Calculated properties

Within r²SCAN, monoclinic K3MnGa2O6(OH)4 [C2] is found to have a volume of 13.9 Å³/atom.
Within r2SCAN+rVV10, monoclinic WSbO5 [C2/c] is found to have a volume of 12.6 Å³/atom.
SrNbVO6 [Pna21] was studied in r²SCAN, where its volume equals 12.6 Å³/atom.
rhombohedral V3CrGe4 [R3] was studied in r²SCAN, where its volume equals 14.3 Å³/atom.
Within r²SCAN, monoclinic CaTi5Ag [C2/m] is found to have a volume of 20.0 Å³/atom.
tetragonal KFeO2 [I-42d] was studied in r²SCAN, where its volume equals 15.6 Å³/atom. Experiment gives KFeO2 (Pbca) a volume of 15.55 Å³/atom (diffraction).
rhombohedral Tl2Hg2Te3 [R-3m] was studied in r²SCAN, where its volume equals 34.9 Å³/atom.
Within r²SCAN, cubic ZrCo2Ag [Fm-3m] is found to have a volume of 15.3 Å³/atom.
Pb2PoS [P63/mmc] was studied in r2SCAN+rVV10, where its volume equals 31.3 Å³/atom.
Within r²SCAN, monoclinic CaMn2N3 [P2/c] is found to have a volume of 12.2 Å³/atom.
tetragonal WGe2 [I4/mmm] was studied in r²SCAN, where its volume equals 15.1 Å³/atom.
Within r²SCAN, tetragonal Ni4Pd4Cu [I4mm] is found to have a volume of 12.7 Å³/atom.
rhombohedral AlV6N7 [R-3m] was studied in r²SCAN, where its volume equals 8.5 Å³/atom.
trigonal Al2RuO6 [P321] was studied in r²SCAN, where its volume equals 9.3 Å³/atom.
Within r²SCAN, orthorhombic CsFe2P4 [Fddd] is found to have a volume of 19.1 Å³/atom.
Within r²SCAN, VRuAs [F-43m] is found to have a volume of 15.8 Å³/atom.
Within r2SCAN+U+rVV10, NiCo2SnO6 [R-3] is found to have a volume of 9.7 Å³/atom.
Within r2SCAN+rVV10, trogtalite (CoSe2) is found to have a volume of 16.7 Å³/atom. When CoSe2 (Pa-3) is measured, the volume is 16.76 Å³/atom (diffraction).
triclinic CaMoO3 [P-1] was studied in r2SCAN+rVV10, where its volume equals 12.2 Å³/atom. Experimentally, CaMoO3 (Pnma) has a volume of 11.84 Å³/atom (diffraction).
Ti3FeN [Pm-3m] was studied in GGA-PBEsol, where its volume equals 13.1 Å³/atom.
Within r²SCAN, tetragonal Sr2Y2CP2 [P4/nmm] is found to have a volume of 28.7 Å³/atom.
Within r2SCAN+rVV10, triclinic BiNb2O7 [P-1] is found to have a volume of 12.6 Å³/atom.
Within r²SCAN, YSc4N5 [I4/m] is found to have a volume of 12.1 Å³/atom.
monoclinic Zn2MoO5 [C2/m] was studied in r²SCAN, where its volume equals 13.8 Å³/atom.
monoclinic Ca4AuSb3 [Cc] was studied in r²SCAN, where its volume equals 29.0 Å³/atom.
Within r2SCAN+rVV10, Sn3As4 [I-42m] (no spin) is found to have a volume of 27.5 Å³/atom.
Within r²SCAN, orthorhombic CaRuSb2Te6 [Pmn21] is found to have a volume of 31.3 Å³/atom.
CaMo [Cmcm] was studied in r²SCAN, where its volume equals 29.1 Å³/atom.
Bi2GeS5 [P21/c] was studied in r2SCAN+rVV10, where its volume equals 24.7 Å³/atom.
Within r²SCAN, Ti3MnC4 [Cmmm] is found to have a volume of 9.8 Å³/atom.
Cr2MnC [Pnma] was studied in r²SCAN, where its volume equals 9.9 Å³/atom.
monoclinic HfTi2N4 [C2/m] was studied in r²SCAN, where its volume equals 11.6 Å³/atom.